Computed values

| Crystal | Space group | Theory | Result | expt. |
|---|---|---|---|---|
| BaNbF6 | P-1 | DFT-r2SCAN | stiffness coefficient c45 -3.8 GPa; stiffness coefficient c46 6.0 GPa; stiffness coefficient c56 -3.3 GPa | - |
| Th2Ta2O9 | C2221 | DFT-r2SCAN | effective mass of electrons 2.50 mₑ | - |
| Lu3AlO6 | Cmc21 | DFT-r2SCAN | shear modulus of elasticity 76.9 GPa; Young's modulus (Y) 200 GPa; Poisson's ratio (μ) 0.30; ρ 8.75 g/cm³; bulk modulus B 165 GPa; universal elastic anisotropy index 0.39 | - |
| BaPrMn2O5 | P4/mmm | r2SCAN+U | CIELAB lightness L* 40; CIELAB a* (+ red, − green) -2; color parameter b* -9; chroma in the CIE L*a*b* colour space 9 | - |
| Sn4SbAsSe2 | P2/m | r2SCAN+rVV10 | Se 4p contribution to N(E_F) in states per eV per Se atom 0.55 | - |
| CaZnGa3 | I4mm | DFT-r2SCAN | bulk elastic modulus 64 GPa | - |
| C4H6Ag2Mo4N6O13 | P-1 | r2SCAN+rVV10 | electron effective mass at 2° from the a axis 11 mₑ | - |
| CaAgGa2 | Pnma | DFT-r2SCAN | bulk resistivity times mean free path along the axis where the product is largest 35.3 ×10⁻¹⁶ Ω m² | - |
| CsK2HgCl5 | Immm | r2SCAN+rVV10 | NN Hg–Cl separation 2.56 Å; NN K–Cl separation 3.04 Å; NN Cs–Cl separation 3.72 Å | - |
| Y5Ag2In | I4/mcm | DFT-r2SCAN | formation energy -0.32 eV/atom | - |
| UIr | Cmcm | DFT-r2SCAN | maximum sphere-projected spin moment 1.85 μ_B; E(best non-AM order) − E(best AM order) -35 meV per magnetic atom | UIr (monoclinic, P21): ordered moment = 0.6 μB (for U) |
| Y5TiN6 | C2/m | DFT-r2SCAN | ε″ (interband, 3 eV) 5.8; ε″ (interband, 5 eV) 6.3 | - |
| PdPt9Cu2 | P4/mmm | DFT-r2SCAN | DOS(E_F) (with SOC) 1.00 per eV per atom | - |
| Pd3S | I-4 | DFT-r2SCAN | CIELAB lightness L* 77; CIELAB a* (+ red, − green) 1; color parameter b* 2; chroma in the CIE L*a*b* colour space 2 | - |
| Ca2PdSn8 | P4/mmm | DFT-r2SCAN | ε″ (interband, 0.5 eV) 161; ε″ (interband, 0.75 eV) 119; ε″ (interband, 1 eV) 83; ε″ (interband, 1.25 eV) 62; ε″ (interband, 1.5 eV) 38; ε″ (interband, 2 eV) 22 | - |
| FrMoBr6 | C2/c | r2SCAN+U+rVV10 | m*_DOS (electrons) 1.2 mₑ; effective density of states in the conduction band at 300 K 3.1e+19 per cm³; energy separation to the next conduction band of the same spin 0.00 eV; energy offset to the CBM of the other spin channel 1.42 eV; hole mass 2.6 mₑ; valence-band density-of-states effective mass 1.7 mₑ | - |
| Ta2NbPt8 | C2/m | DFT-r2SCAN | CIELAB lightness L* 79; CIELAB a* (+ red, − green) 1; color parameter b* 0.00; chroma in the CIE L*a*b* colour space 1 | - |
| SrRh3Si2 | Imma | DFT-r2SCAN | bulk elastic modulus 157 GPa | - |
| Cs5Pb2S4 | C2/m | r2SCAN+rVV10 | spectral reflectance R(λ) at 450 nm 18 %; spectral reflectance R(λ) at 550 nm 18 %; spectral reflectance R(λ) at 633 nm 19 %; spectral reflectance R(λ) at 650 nm 19 % | - |
| KNaIn2Br6 | R3 | r2SCAN+rVV10 | in-plane (ab) electron effective mass 0.72 mₑ; c-axis electron effective mass 0.86 mₑ | - |
| NpO2Br2 | I4/mmm | r2SCAN+rVV10 | average Bader volume of Np 15.3 Å³; average Bader volume of O 15.9 Å³; average Bader volume of Br 39.0 Å³ | - |
| La3Ni2Ga7 | R-3m | DFT-r2SCAN | NN Ni–Ga separation 2.44 Å; nearest-neighbour Ga–Ga distance 2.68 Å; NN La–Ni separation 3.19 Å; NN La–Ga separation 3.23 Å | - |
| Cs2(UO2)2(SO4)3 | P-421m | DFT-r2SCAN | formation energy -2.31 eV/atom | - |
| WPd7 | I4/mmm | DFT-r2SCAN | volume-normalized absorption cross section of a small nanosphere in water (400–700 nm) 11 μm²/μm³; volume-normalized absorption cross section of a small nanosphere in water (700–1350 nm) 2.6 μm²/μm³ | - |